We ran PET-OMat-S (machine-learned potential) on tetragonal Fe₂PtPd₉ (space group P4/mmm) and found that its formation energy per atom is -0.09 eV/atom.

When rhombohedral GaAlO₃ (space group R3c) (under biaxial strain of +1.6% in the (0001) plane) is calculated with GGA-PBE, the cell parameter a is 5.016 Å, the c is 13.22 Å, the ρ_calc is 5.006 g/cm3, the average nearest-neighbor distance ⟨d_NN⟩ is 1.919 Å, the shortest Ga–X distance (X in the first shell) is 1.955 Å and the d_max from Ga to its first coordination shell is 2.134 Å.

We ran PET-OMAD-S (machine-learned potential) on tetragonal Re₂Al (space group I4/mmm) and found that its formation energy per atom is -0.23 eV/atom.

We ran GGA-PBEsol on monoclinic GeSi₂N₄ (space group P2₁/m) ((001)-plane biaxial strain: -3%, cell clamped out of plane) and found that its average nearest-neighbor distance ⟨d_NN⟩ is 1.725 Å, its shortest Si–X distance (X in the first shell) is 1.708 Å and its d_max from Si to its first coordination shell is 1.721 Å.

When orthorhombic ordered Al₀.₅In₀.₅ (space group Imma) is calculated with PET-OMAD-S (machine-learned potential), the formation energy per atom is 0.17 eV/atom.

We ran GGA-PBEsol on monoclinic ordered MgSn₀.₅Ge₀.₅O₃ (space group Cm) ((100)-plane biaxial strain: +1.6%, cell clamped out of plane) and found that its average nearest-neighbor distance ⟨d_NN⟩ is 1.886 Å, its shortest Ge–X distance (X in the first shell) is 1.722 Å and its d_max from Ge to its first coordination shell is 1.874 Å.

We ran PET-OMat-S (machine-learned potential) on tetragonal CoPtSi₄ (space group P4/mmm) and found that its atomic volume is 14.4 A^3/atom.

When zinc-blende InAs (uniaxially strained by +2% along [111]) is calculated with PET-MAD-S 1.6+D3(BJ) (machine-learned potential), the frequency of the lowest Γ-point optical mode (negative values denote imaginary frequencies) is 206.0 cm^-1.

We ran GGA-PBE on face-centered cubic Au (uniaxially strained by +1.6% along [001]) and found that its DOS within ~0.2 eV of E_F is 0.293 states/eV per atom, its Fermi velocity averaged over the Fermi surface is 13.29 10⁵ m/s, its total energy per atom referenced to zero strain is 0.485 meV atom⁻¹ and its axial stress under uniaxial loading (tensile positive) is 0.548 GPa.

Measurements on Pt (Fm-3m) find a bulk modulus of 280 GPa (polycrystal, annealed, commercial purity). When cubic Pt (space group Fm3̄m) is calculated with r²SCAN, the B_0 is 272 GPa.

We ran GGA-PBE on Hg3S2Se (space group P-3m1) (on the lattice of Pb3S2Se) and found that its average nearest-neighbor distance ⟨d_NN⟩ is 3.020 Å and its avg. NN distance at the Hg site (6 neighbors) is 3.039 Å.

When tetragonal Fe₄Pd (space group I4/mmm) is calculated with GGA-PBE, the DOS within ~0.2 eV of E_F is 0.960 states/eV per atom, the spin polarisation in the vicinity of the Fermi level is -65.91 % and the largest single-site spin moment (m_max) is 2.851 Bohr magnetons.

We ran GGA-PBEsol on tetragonal V₂Se₅ (space group I4/mmm) (under 6 GPa) and found that its calculated band gap is 0.00 eV.

Experiment gives unstrained BaNi2P2O8 (R-3) an ordered moment of 2 μB (for Ni, 4.2 K, neutron diffraction). We ran vdW-DF-cx on rhombohedral BaNi₂P₂O₈ (space group R3̄) (under biaxial strain of +1% in the (101̄0) plane) and found that its largest single-site spin moment (m_max) is 1.547 Bohr magnetons.

When trigonal Ti₂Si₃C₅ (space group P3m1) is calculated with GGA-PBE (remark: doubtful), the directionally averaged hole effective mass (harmonic mean) is 0.899 m₀.

We ran DFT-LDA on rhombohedral ordered Si₀.₅Ge₀.₂₅Sn₀.₂₅ (space group R3m) (under biaxial strain of -1.5% in the (101̄0) plane) and found that its calculated band gap is 0.00 eV.

As measured, unstrained SiO2 (Fd-3m) has a volume of 15.04 Å³/atom (diffraction). When high cristobalite (SiO₂) (uniaxially strained by -1.2% along [111]) is calculated with GGA-PBEsol, the atomic volume is 17.0 A^3/atom.

We ran PBE0@PBE on orthorhombic Cd₂ZnTe₃ (space group Cmc2₁) ((010)-plane biaxial strain: +2%, cell clamped out of plane) and found that its calculated E_g^dir is 2.081 eV.

When tetragonal ordered In₀.₅Ga₀.₅P₀.₅As₀.₅ (space group P4̄m2) is calculated with GGA-PBEsol, the atomic volume is 24.0 A^3/atom.

When rhombohedral ordered ScIn₀.₅Ga₀.₅O₃ (space group R3) (ordering with R3 symmetry, 62% of pairs unlike) is calculated with PW91 (remark: doubtful: it includes the strain energy of another functional's geometry), the formation energy per atom is -2.62 eV/atom.

When tetragonal CuGaI₄ (space group I4̄) is calculated with DFT-LDA (remark: doubtful), the electron effective mass is 0.80 m₀.

In experiments on unstrained ZrFe6Ge6 (P6/mmm), the volume is 13.59 Å³/atom (diffraction). When hexagonal ZrFe₆Ge₆ (space group P6/mmm) (under biaxial strain of +1.2% in the (112̄0) plane) is calculated with MACE-MPA-0 (machine-learned potential), the atomic volume is 14.1 A^3/atom.

When Al2TeSe (space group R3m) is calculated with PET-MAD-S 1.6+D3(BJ) (machine-learned potential) (remark: without LO-TO splitting), the highest optical phonon frequency at Γ is 439 cm^-1.

We ran PET-OMat-S (machine-learned potential) on orthorhombic HfTi₂VO₈ (space group Cmmm) (under biaxial strain of +1.6% in the (010) plane) and found that its atomic volume is 11.4 A^3/atom.

We ran GGA-PBE on orthorhombic GaAl₂BN₄ (space group Ama2) and found that its directionally averaged hole effective mass (harmonic mean) is 0.603 m₀ and its energy per atom referenced to the I4̄ atomic arrangement is 3.201 meV atom⁻¹.

When Zr2InC MAX phase (space group P63/mmc) (-3% biaxial strain in the (0001) plane) is calculated with r2SCAN+rVV10, the DOS within ~0.2 eV of E_F is 0.274 states/eV per atom.

We ran PBE+U on cubic Ni₄TiGeO₈ (space group F4̄3m) and found that its largest single-site spin moment (m_max) is 1.780 Bohr magnetons.

When α-CsPbI3 (space group Pm-3m) is calculated with PW91, the electron effective mass is 0.18 m₀.

When trigonal CdZn₅SeTe₅ (space group P3m1) is calculated with r2SCAN+D3(BJ), the electron effective mass is 0.15 m₀.

When unstrained Si2N2O (sinoite, Cmc21) is measured, the refractive index is 1.74 (at 589 nm, least principal value). We ran GGA-PBEsol on Si2N2O (space group Cmc21) (+2.4% biaxial strain in the (010) plane) and found that its frequency of the lowest Γ-point optical mode (negative values denote imaginary frequencies) is 176.4 cm^-1, its mean high-frequency relative permittivity is 3.402 and its static refractive index n(0) averaged over directions is 1.845.

When hexagonal close-packed Ir (under biaxial strain of -2% in the (0001) plane) is calculated with MEAM (force field) (remark: without LO-TO splitting), the highest optical phonon frequency at Γ is 277 cm^-1.

When orthorhombic Co₄Ni₃Cu (space group Pmmm) is calculated with PET-OMat-S (machine-learned potential), the G_H is 83.74 GPa and the aggregate Young's modulus Y (VRH) is 218.9 GPa.